hybrid DFT (HSE06) run on K2MgCl2I2 (space group I4/mmm) finished: calculated largest gap near EF = 4.726 eV, calculated energy gap between occupied and unoccupied states = 4.726 eV
DFT (r2SCAN) run on Sc2SbS (space group Pnma) finished: volume per atom = 22.2 Å3/atom
r²SCAN+D3(BJ)-ATM run on cesium carbide (CsC) (space group Pnma), boron-for-carbon substitution (6-fold site), 1 of 16 replaced finished: calculated energy gap between occupied and unoccupied states = 1.378 eV
SevenNet-l3i5 (machine-learned potential) run on CaLa2HfO6 (space group P21/c), (010) surface, 6.0 Å film finished: specific surface energy = 0.89 J m-2
DFT (r2SCAN) run on SrFe2PAs (space group I4mm), neutral strontium vacancy defect, 25-atom host supercell finished: electronic density of states near the Fermi level (within about 0.4 eV) = 0.726 states/eV per atom
vdW-DF2 run on In4P2AsSb (space group Pmm2), bismuth-for-phosphorus substitution (site 3 of 3), 1 of 8 replaced (remark: doubtful: it includes the strain energy of another functional's geometry) finished: substitutional energy = 0.41 eV
DFT (r2SCAN) run on palladium tin telluride (PdSnTe4) (space group P2/m), neutral tin-on-tellurium antisite defect (7-fold site), 24-atom host supercell finished: average outward breathing displacement of the defect's nearest neighbours = -0.039 Å, largest displacement of a host atom = 0.119 Å
DFT-PBEsol run on cobalt hafnium silicide (Co2HfSi2) (space group I4/mmm), rhenium-for-silicon substitution, 1 of 10 replaced finished: substitutional energy = 3.50 eV
DFT (r2SCAN) run on KZn2BO3Br2 (space group R32), neutral boron vacancy defect, 36-atom host supercell finished: total spin magnetic moment of the cell = 3 μ_B, maximum spin magnetic moment on a single atom = 0.786 μ_B
DFT-PBEsol run on AlB2-type vanadium diboride finished: electronic density of states near the Fermi level (within about 0.4 eV) = 0.387 states/eV per atom
vdW-DF2 run on intermetallic Mg5Hf3 (space group P4/mmm), lead-for-magnesium substitution (site 3 of 3), 1 of 20 replaced finished: electronic density of states near the Fermi level (within about 0.4 eV) = 0.725 states/eV per atom
DFT-PBEsol run on intermetallic BaNiGa2 (space group Cmcm) finished: calculated energy band gap = 0.00 eV
DFT (r2SCAN) run on intermetallic Ti6Ni7 (space group R-3m), neutral nickel vacancy defect (6-fold site), 52-atom host supercell finished: average outward breathing displacement of the defect's nearest neighbours = -0.092 Å, largest displacement of a host atom = 0.101 Å
DFT (LDA) run on intermetallic ThNiPb (space group F-43m), (1 1 0) facet, film 13.9 angstroms in thickness (remark: doubtful: it includes the strain energy of another functional's geometry) finished: specific surface energy = 1.50 J m-2
hybrid DFT (HSE06) run on intermetallic PtPd (space group P-6m2), (11-20) facet, film 12.2 angstroms in thickness (remark: doubtful) finished: electronic density of states near the Fermi level (within about 0.2 eV) = 1.092 states/eV per atom
DFT (r2SCAN) run on SrZnGa2 (space group Cmcm), (001) surface, 10.1 Å film finished: electronic density of states near the Fermi level (within about 0.2 eV) = 0.641 states/eV per atom
PBEsol+DMFT run on CuSO4 (space group P-42c), (101) surface, 3.9 Å film finished: long-time d-shell moment in the paramagnet (maximum over sites) = 0.963 μ_B, maximum instantaneous local moment of a d shell = 0.988 μ_B
DFT-PBEsol run on titanium carbide (Ti4C) (space group R-3m), (10-11) facet, film 10.3 angstroms in thickness finished: specific surface energy = 2.27 J m-2
DFT (r2SCAN) run on intermetallic Hf4RhPd3 (space group Pm), gold-for-palladium substitution (site 2 of 3), 1 of 12 replaced finished: substitutional energy = 0.31 eV
LAK run on LiNbIrAl (space group F-43m), neutral Li-on-Ir antisite, 32-atom cell, from the pure elements finished: energy of formation = 5.43 eV
r²SCAN+D3(BJ) run on Zr3S5Se (space group P1), tellurium-for-selenium substitution, 1 of 4 replaced finished: unit-cell edge length a = 3.700 Å, lattice constant b = 5.980 Å, lattice constant c = 9.778 Å, average nearest-neighbor distance at the 3-coordinate dopant site = 2.887 Å, change in average atomic volume = 1.455 %
DFT (r2SCAN) run on In3Ga3P2As4 (space group P3m1), neutral gallium vacancy defect (site 2 of 3), pure-element reservoirs, 48-atom supercell (remark: doubtful) finished: energy of formation = 3.46 eV
BLYP run on Ir2Co2PtAl5 (space group C2/m), neutral Al vacancy (next to 6 Al, 3 Co, 3 Ir and 2 Pt), 30-atom cell, from the pure elements (remark: doubtful: it includes the strain energy of another functional's geometry) finished: energy of formation = 1.55 eV
mBJ run on tritin tetroxide (space group P2_1/c) finished: calculated largest gap near EF = 2.321 eV, calculated energy gap between occupied and unoccupied states = 2.321 eV; vs experimental value: Sn3O4 (P21/c): band gap = 2.61 eV (nanostructure, diffuse reflectance)